Experimentally, NH6AsO4 (I-42d) has a = 7.699, c = 7.729 Å (tetragonal KDP type, 298 K). When KDP-type monoammonium arsenate is calculated with revPBE+D3, the unit cell dimension a is 7.620 Å and the c-axis lattice parameter is 7.761 Å.

We ran DFT-PBEsol on delafossite LaCuO₂ in R3̄m (remark: the highest polar mode's) and found that its TO phonon wavenumber at the Brillouin zone centre is 620 cm⁻¹.

In experiments on TbPO4 (I41/amd), the highest zone-centre phonon is 1048 cm⁻¹ (295 K, micro-Raman). We ran PBE0 on xenotime terbium(III) phosphate (remark: without LO-TO splitting) and found that its highest-frequency Γ mode without LO–TO splitting is 1071 cm⁻¹.

Measurements on BaH2 (Pnma) find a = 6.782, b = 4.16, c = 7.843 Å (orthorhombic cotunnite-type, 298 K, Pnma setting, neutron powder diffraction, on the paper's own axes). We ran r2SCANh on orthorhombic barium dihydride and found that its unit cell dimension a is 6.806 Å, its unit-cell parameter b is 4.147 Å and its c-axis lattice parameter is 7.867 Å.

We ran r2SCANh on Ca4PrO(BO3)3 in Cm and found that its high-frequency relative permittivity is 2.94.

Experimentally, CrN (Fm-3m) has a highest zone-centre phonon of 403 cm⁻¹ (film, 300 K, far-infrared ellipsometry). We ran optB88-vdW on rock-salt CrN in Fm-3m (remark: without LO-TO splitting) and found that its highest-frequency Γ mode without LO–TO splitting is 537 cm⁻¹.

When cubic nickel diselenide is calculated with r2SCAN+D3, the spin contribution to the Ni magnetic moment is 1.18 μ_B.

When LiAlO2 (P41212) is measured, the formation enthalpy is -1188.7 kJ/mol (γ, 298.15 K, solution calorimetry). We ran BLYP on lithium aluminium oxide (LiAlO₂) in P4₁2₁2 and found that its heat of formation is -3.0 eV atom⁻¹.

In the lab, ZrO2 (P42/nmc) shows a = 5.11 Å (tetragonal, face-centred fluorite-type cell). We ran B3LYP on zirconium(IV) oxide (ZrO₂) in P4₂/nmc and found that its unit cell dimension a is 3.621 Å and its c-axis lattice parameter is 5.287 Å.

Experiment gives Y3Ga5O12 (Ia-3d) an electronic permittivity of 3.72 (garnet). We ran HSE06+D3 on YGG garnet and found that its high-frequency relative permittivity is 3.65.

In experiments on Co2TiGa (Fm-3m), a = 5.85 Å. We ran BLYP on Co₂TiGa in Fm3̄m and found that its unit cell dimension a is 5.912 Å.

In the lab, In2O3 (Ia-3) shows a formation enthalpy of -925.79 kJ/mol, or -1.919 eV/atom (cubic, 298.15 K). When c-diindium trioxide is calculated with DFT (LDA), the heat of formation is -1.9 eV atom⁻¹.

Measurements on NiFe2O4 (Fd-3m) find a Young's modulus of 180 GPa and a Poisson's ratio of 0.327 (polycrystal, 298 K). Measurements on NiFe2O4 (trevorite, Fd-3m) find a shear modulus of 71.3 GPa (ultrasonic). When inverse spinel diiron nickel tetraoxide in Imma is calculated with PBE0, the G (polycrystalline average) is 79.2 GPa, the aggregate Young's modulus is 210 GPa and the isotropic Poisson ratio ν is 0.326.

When hexagonal dinickel phosphide is calculated with DFT-HSE06, the spin contribution to the Ni magnetic moment is 0.00 μ_B.

In the lab, YCo3B2 (P6/mmm) shows a Debye temperature of 573 K (calorimetric, specific heat). When YCo₃B₂ in P6/mmm is calculated with vdW-DF-cx, the sound velocity, longitudinal is 7.27 km/s, the transverse sound velocity v_t is 4.19 km/s and the θ_D is 629 K.

When K2NiF4-type SRO214 is calculated with DFT-r2SCAN, the heat of formation is -2.4 eV atom⁻¹.

When monoclinic Fe₄Al₁₃ is calculated with DFT-r2SCAN (remark: in its own antiferromagnetic order), the net magnetic moment μ is 0.0 Bohr magnetons per atom.

We ran AM05 on TaNi3 in P21/m and found that its spin contribution to the Ni magnetic moment is 0.00 μ_B.

In experiments on Cr2AlC (P63/mmc), a = 2.86, c = 12.82 Å (H phase). When chromium aluminium carbide MAX phase is calculated with r2SCAN+D4, the unit cell dimension a is 2.842 Å and the c-axis lattice parameter is 12.752 Å.

Measurements on ErPdBi (F-43m) find a Young's modulus of 110 GPa (half-Heusler, polycrystal, spark plasma sintered, PEM). When half-Heusler ErPdBi is calculated with DFT-PBE, the G (polycrystalline average) is 37.6 GPa, the aggregate Young's modulus is 97.6 GPa, the isotropic Poisson ratio ν is 0.299, the elastic constant C11 is 127 GPa, the elastic constant C12 is 58.0 GPa and the elastic constant C13 is 58.0 GPa.

We ran HSEsol on Ba4Ru3O10 in Cmce and found that its elastic constant C33 is 177 GPa, its elastic constant C44 is 56.7 GPa and its elastic constant C66 is 49.2 GPa.

In experiments on NbI5 (phase not stated), the band gap is 1.0 eV. When niobium(V) iodide (NbI₅) in P1̄ (lattice parameters and atomic positions from r2SCAN+rVV10) is calculated with evGW0, the calculated E_g is 1.7 eV.

We ran B3LYP on skutterudite iridium triarsenide and found that its elastic constant C33 is 261 GPa, its elastic constant C44 is 89.0 GPa and its elastic constant C66 is 89.0 GPa.

Experimentally, YSb (Fm-3m) has a cohesive energy of 911 kJ/mol (heats of formation). We ran DFT-r2SCAN on rock-salt yttrium monoantimonide in Fm3̄m and found that its cohesion energy is 4.73 eV atom⁻¹.

Experimentally, LiTi2O4 (Fd-3m) has a = 8.403 Å (normal spinel, powder x-ray diffraction). When spinel LiTi₂O₄ is calculated with SCAN, the unit cell dimension a is 8.368 Å.

We ran r2SCAN+D4 on stannite-type copper cobalt tin sulphide (remark: without LO-TO splitting) and found that its highest-frequency Γ mode without LO–TO splitting is 350 cm⁻¹.

Experimentally, Be3Al2Si6O18 (P6/mcc) has a = 9.23, c = 9.19 Å (beryl). We ran r2SCAN+D3 on Be₃Al₂Si₆O₁₈ beryl and found that its unit cell dimension a is 9.200 Å and its c-axis lattice parameter is 9.193 Å.

We ran rev-vdW-DF2 on thallium arsenic selenide (Tl₃AsSe₃) in R3m and found that its incompressibility is 22 GPa.

When beryllium hexaaluminate (BeAl₆O₁₀) in P2₁/c is calculated with vdW-DF-cx, the unit cell dimension a is 8.965 Å, the unit-cell parameter b is 13.886 Å, the c-axis lattice parameter is 9.598 Å and the beta is 90.03 °.

We ran r2SCAN0 on xenotime yttrium(III) phosphate in I4₁/amd (remark: the highest of several in any direction) and found that its zone-centre longitudinal optic mode frequency is 1229 cm⁻¹.

When orthoferrite YFO is calculated with DFT-PBE, the ω_max(Γ) with LO-TO splitting is 545 cm⁻¹.

We ran optB86b-vdW on argyrodite-type Ag₇AsS₆ and found that its calculated direct gap E_g^dir is 0.42 eV.